Si2GeSn (space group P2/m); hybrid DFT (HSE06); computed largest energy gap near the Fermi level 0.266 eV; computed HOMO-LUMO gap 0.266 eV
CoNi3Al2 (space group P4mm); DFT-PBEsol; electronic density of states near the Fermi level (within about 0.4 eV) 1.061 states/eV per atom; electron spin polarization in an energy window around EF -22.17 %; largest local spin magnetic moment μ_spin 0.615 μB
ZrPd6Ga (space group P4/mmm), neutral V_Pd defect (next to 8 Pd and 4 Zr), calculated in a cell of 32 atoms; DFT-PBEsol; electronic density of states near the Fermi level (within about 0.4 eV) 0.460 states/eV per atom
Ti4IrCo (space group P4/mmm), Hf_Ti defect (next to 4 Co, 1 Ir and 9 Ti), 1-in-16 replacement; DFT-PBEsol; substitution energy 0.3 eV
barium metal, (0001)-oriented film, roughly 14 angstroms thick; LDA+U; electronic density of states near the Fermi level (within about 0.2 eV) 1.771 states/eV per atom
ordered W0.5Mo0.5Ge2 (space group Cmmm), neutral V_W defect, 36-atom host supercell, chemical potentials taken from the elemental phases; BLYP (remark: doubtful: it includes the strain energy of another functional's geometry); formation energy 0.3 eV
ErRu2Si2 (space group I4/mmm), (100) surface, 6.2 Å film; DFT-PBEsol (remark: doubtful); electronic density of states near the Fermi level (within about 0.2 eV) 1.704 states/eV per atom
Ti10Al3Sb3 (space group P-62m), Cd_Sb defect, 1-in-6 replacement; hybrid DFT (HSE06); substitution energy 2.5 eV
HfSn3O8 (space group P2); MACE-MPA-0 (machine-learned potential); energy of mixing ΔE_mix (reference states: SnO2 and HfO2, both in space group Pbcn) 19.41 meV/atom
NaPSe3 (space group P-1), (100) surface, 11.8 Å film; DFT-PBEsol; surface energy per unit area 0.1 J m⁻²
LaPdGa2Si(010) surface (space group Imm2), film 12.6 angstroms in thickness; DFT (r2SCAN); electronic density of states near the Fermi level (within about 0.2 eV) 0.381 states/eV per atom
Cd3Mg2ZnSe5Te (space group Cm); PET-MAD-S 1.6+D3(BJ) (machine-learned potential); average volume per atom 27 Å³/atom
Cs2SiH6 (space group P-3m1); PBEsol+D3; CBM effective mass 0.40 m_0
delafossite copper(I) aluminate (space group R-3m), Ir_Cu defect, 1-in-16 replacement; DFT (r2SCAN); computed largest energy gap near the Fermi level 1.508 eV; computed HOMO-LUMO gap 0.000 eV
K3NbO2S2 (space group Fmm2); DFT-PBEsol; mean high-frequency relative permittivity 3.082; zero-frequency electronic refractive index (directional average) 1.756
Ta2NbW5 (space group I4/mmm), (100) surface, 6.8 Å film; PET-MAD-S 1.6 (machine-learned potential); surface energy per unit area 3.1 J m⁻²
wurtzite gallium(III) phosphide, Re_Ga defect, x_Re = 5.56%; hybrid DFT (HSE06); computed largest energy gap near the Fermi level 0.995 eV; computed HOMO-LUMO gap 0.995 eV; vs measured: GaP (P63mc): band gap = 2.19 eV (nanostructure, film, 10 K, photoluminescence excitation)
Nb3Mo3CuAl (space group R3); hybrid DFT (HSE06); electronic density of states near the Fermi level (within about 0.4 eV) 0.784 states/eV per atom
ordered Sb2S0.5Se0.5Te2 (space group Cm); r²SCAN+D3(BJ); lattice parameter a 20.11 angstrom; lattice parameter b 4.175 angstrom; lattice constant c 7.233 angstrom; density 6.109 g/cm^3; mean nearest-neighbour distance 2.876 angstrom; lattice parameter β (conventional cell) 97.05 degrees
Cu2HgSiS4 (space group I-42m), (100) surface, 8.1 Å film; DFT (r2SCAN); surface energy per unit area 0.7 J m⁻²
Ti2Nb3N5(010) surface (space group C2/m), film 6.5 angstroms in thickness; DFT (r2SCAN); work function Φ 2.7 eV
2H-niobium diselenide (space group P6_3/mmc), Sc_Nb defect, x_Sc = 12.5%; r²SCAN+D3(BJ) (remark: doubtful: a label or description may not fit the structure that was computed); lattice constant c 12.88 angstrom
K3InBr4 (space group I4/mmm); DFT (r2SCAN); average volume per atom 36 Å³/atom
ScPd4ZnIn2 (space group Immm); MS1; electronic density of states near the Fermi level (within about 0.4 eV) 0.348 states/eV per atom